Computed values

At the r2SCAN+D3(BJ)-ATM level, C<sub>14</sub>H<sub>10</sub>N<sub>2</sub> (space group P2<sub>1</sub>/c, No. 14) shows a volume of 9 A^3/atom. In experiments on C14H10N2 (P21/c), the volume is 9.51 Å³/atom (296 K, diffraction).
At the PBEsol+SOC level, LaIrBiO6 (space group P-31c) (remark: doubtful: the average over energy may be far from the value at the Fermi level itself, and can even change the other way) shows a D(E) averaged from about 0.4 eV below to about 0.4 eV above E<sub>F</sub> of 0.398 states/eV per atom.
According to rSCAN, Bi<sub>2</sub>Sb<sub>2</sub>STe<sub>5</sub> (space group R3m, No. 160) has a computed electronic band gap of 0.6 eV.
At the DFT (PBEsol) level, Sr<sub>2</sub>SiCN<sub>4</sub> (space group C2/m, No. 12) (-1.6% biaxial strain in the (001) plane) shows a direction-averaged hole mass m<sub>h</sub> (harmonic mean) of 1.175 m_e, a strain energy of 2.248 meV/atom and a mean in-plane stress σ<sub>∥</sub> (positive = tensile) of -1.127 GPa.